{"compound": "Ag-Ni-In compound AgNi₈In₃", "space_group": "R3m", "system": "(10-10)-plane biaxial strain: +0.5%", "method": "PBEsol", "volume [Å³ per atom]": 13}
{"compound": "Fe2MnPd", "space_group": "Fm-3m", "system": "at 20 GPa", "method": "SevenNet-l3i5 (machine-learned potential)", "volume [Å³ per atom]": 12}
{"compound": "lead tin oxide (PbSnO₃)", "space_group": "I4/mcm", "system": "(001)-plane biaxial strain: +0.75%", "method": "r2SCAN", "volume [Å³ per atom]": 14, "experimental value": "unstrained PbSnO3 (Fd-3m): volume 15.39 Å³/atom (diffraction)"}
{"compound": "cubic perovskite NiAgF₃", "space_group": "Pm-3m", "method": "HSE06", "volume [Å³ per atom]": 13}
{"compound": "HgSe", "space_group": "P3221", "system": "+2.4% uniaxial strain along [1-100]", "method": "PBEsol", "volume [Å³ per atom]": 26, "experimental value": "unstrained HgSe (F-43m): volume 28.15 Å³/atom (diffraction)"}
{"compound": "S", "space_group": "C2/c", "system": "at 1.5 GPa", "method": "LDA", "volume [Å³ per atom]": 20, "experimental value": "S (C2/c) at ambient pressure: volume 25.31 Å³/atom (163 K, diffraction)"}
{"compound": "ZnSiP₂", "space_group": "Pna2₁", "system": "+0.75% axial strain in the [100] direction", "method": "HSE06", "volume [Å³ per atom]": 19}
{"compound": "lanthanum platinum palladium phosphide (La₂Pt₂Pd₂P₃)", "space_group": "I-4m2", "method": "PET-MAD-S 1.6 (machine-learned potential)", "volume [Å³ per atom]": 19}
{"compound": "Mo-Cr-Pt compound MoCrPt₆", "space_group": "P4/mmm", "system": "(100)-plane biaxial strain: +3%", "method": "PBEsol", "volume [Å³ per atom]": 15}
{"compound": "ruthenium indium oxide (RuInO₄)", "space_group": "P2₁/c", "method": "PBEsol", "remark": "doubtful", "volume [Å³ per atom]": 12}
{"compound": "strontium tin zinc antimonide (SrSnZnSb₂)", "space_group": "Cmc2₁", "method": "optPBE-vdW", "volume [Å³ per atom]": 31}
{"compound": "BaScCuTe2Se", "space_group": "Cmc21", "method": "r2SCAN", "volume [Å³ per atom]": 28}
{"compound": "Ir-Cu compound IrCu₃", "space_group": "C2/m", "system": "(001)-plane biaxial strain: +2%", "method": "PBEsol", "volume [Å³ per atom]": 12}
{"compound": "Nb-Ag compound Nb₈Ag", "space_group": "I4/mmm", "method": "r2SCAN", "volume [Å³ per atom]": 18}
{"compound": "TiRuAl", "space_group": "Amm2", "system": "+3% uniaxial strain along [001]", "method": "PBEsol", "volume [Å³ per atom]": 15}
{"compound": "defect chalcopyrite Ga₂HgSe₄", "method": "PBEsol+D3(BJ)", "volume [Å³ per atom]": 24}
{"compound": "C8H6Te2", "space_group": "P21/c", "method": "HSE06+D3(BJ)", "volume [Å³ per atom]": 13}
{"compound": "Ti-Cu compound Ti₂Cu₃", "space_group": "P4/nmm", "system": "(001)-plane biaxial strain: +1.2%", "method": "r2SCAN+D3(BJ)", "volume [Å³ per atom]": 13, "experimental value": "unstrained Ti2Cu3 (P4/nmm): volume 13.67 Å³/atom (diffraction)"}
{"compound": "Al-Cu compound AlCu₇", "space_group": "P2/m", "method": "r2SCAN", "volume [Å³ per atom]": 12}
{"compound": "FeB-type TiB", "method": "CHGNet 0.3.0 (machine-learned potential)", "volume [Å³ per atom]": 11, "experimental value": "volume 10.67 Å³/atom (diffraction)"}
{"compound": "indium gallium aluminum arsenide (InGa₂AlAs₄)", "space_group": "Pm", "system": "-0.75% axial strain in the [100] direction", "method": "PET-OMat-S (machine-learned potential)", "volume [Å³ per atom]": 25}
{"compound": "magnesium beryllium cadmium sulfide (MgBeCd₄S₆)", "space_group": "Cm", "method": "r2SCAN", "volume [Å³ per atom]": 23}
{"compound": "Ta-Pt compound Ta₃Pt₂", "space_group": "I4/mmm", "method": "EAM (force field)", "remark": "doubtful: it relaxed to a cell whose proportions differ from the given one's by over 8%", "volume [Å³ per atom]": 17}
{"compound": "Hf₄TeSe₃", "space_group": "Cc", "system": "ordered Cc structure with 50% unlike-atom pairs", "method": "PET-MAD-S 1.6 (machine-learned potential)", "volume [Å³ per atom]": 20}
{"compound": "Hf4SnSe6Te4", "space_group": "P3m1", "method": "rev-vdW-DF2", "volume [Å³ per atom]": 27}
{"compound": "indium gallium sulfide (InGaS₃)", "space_group": "P6₃/mmc", "method": "PBEsol", "volume [Å³ per atom]": 21}
{"compound": "Ti-Zn-Al compound TiZnAl", "space_group": "P6₃/mmc", "method": "LDA", "volume [Å³ per atom]": 15}
{"compound": "NiAs-type MoN", "space_group": "P6₃/mmc", "method": "PET-MAD-S 1.6 (machine-learned potential)", "volume [Å³ per atom]": 10, "experimental value": "MoN (P63mc): volume 10.01 Å³/atom (diffraction)"}
{"compound": "Ti-Ni-Au compound TiNi₄Au", "space_group": "F-43m", "system": "under an applied pressure of 5 GPa", "method": "EAM (force field)", "volume [Å³ per atom]": 13}
{"compound": "lead mercury telluride (PbHg₃Te₄)", "space_group": "Pm", "method": "r2SCAN", "volume [Å³ per atom]": 39}
{"compound": "Mn-Fe-Pt-Pd compound MnFe₂Pt₂Pd₅", "space_group": "P4mm", "method": "SevenNet-0 (machine-learned potential)", "volume [Å³ per atom]": 14}
{"compound": "Nb-Ru compound NbRu₈", "space_group": "I4/mmm", "method": "r2SCAN", "volume [Å³ per atom]": 14}